RbOsF6 (R-3): calculated and measured properties

Lattice constant a: lab: 7.64 Å (powder X-ray diffraction) | calculated: HSE06 7.837 Å
Lattice constant c: lab: 7.75 Å (powder X-ray diffraction) | calculated: HSE06 7.893 Å